Computed values

Within HSE06 hybrid DFT, orthorhombic zinc cadmium telluride (ZnCdTe2) (#26) is found to have a V/N of 32.0 Å^3/atom.
Within r2SCAN+D3(BJ), Zr2S3Se (P-3m1) is found to have a V/N of 23.5 Å^3/atom.
Within SevenNet-0+D3(BJ) (machine-learned potential), CsKAg2Te2 (P-3m1) is found to have a V/N of 33.3 Å^3/atom.
triclinic zirconium tantalum niobium selenide (Zr2TaNb5Se12) (#1) was studied in r2SCAN meta-GGA, where its V/N equals 24.4 Å^3/atom.
Within DFT (PBEsol), zinc-blende aluminum arsenide is found to have a V/N of 22.8 Å^3/atom. Experiment gives it a volume of 22.67 Å³/atom (diffraction).
Within r2SCAN meta-GGA, orthorhombic Ba4SbAs (#63) is found to have a V/N of 41.1 Å^3/atom.
monoclinic Rb2Li2GeO4 (#12) was studied in MACE-MPA-0 (machine-learned potential), where its V/N equals 13.2 Å^3/atom.
Within DFT (PBEsol), monoclinic SnGeSTe (#6) ((100) plane strained biaxially by -0.5%) is found to have a V/N of 26.9 Å^3/atom.
Within rev-vdW-DF2, tetragonal lead cadmium tin antimonide (PbCdSn2Sb4) (#82) is found to have a V/N of 39.7 Å^3/atom.
trigonal intermetallic BaMgAu2Ga2 (#164) was studied in DFT (PBEsol), where its V/N equals 22.3 Å^3/atom.
Rb2PbZnF6 (Fm-3m) was studied in vdW-DF, where its V/N equals 18.6 Å^3/atom.
Within TM, cubic intermetallic VCo (#221) is found to have a V/N of 11.9 Å^3/atom.
Within HSE06 hybrid DFT, tetragonal Sn8CSi (#82) is found to have a V/N of 28.6 Å^3/atom.
Within GFN1-xTB (tight binding), rhombohedral titanium niobium carbide (Ti7NbC4) (#160) is found to have a V/N of 12.0 Å^3/atom.
Within r2SCAN meta-GGA, B4PAsSb2 (Pmm2) (at 2 GPa) is found to have a V/N of 15.0 Å^3/atom.
Within DFT (PBEsol), SnPbS4 (P21/c) is found to have a V/N of 25.9 Å^3/atom.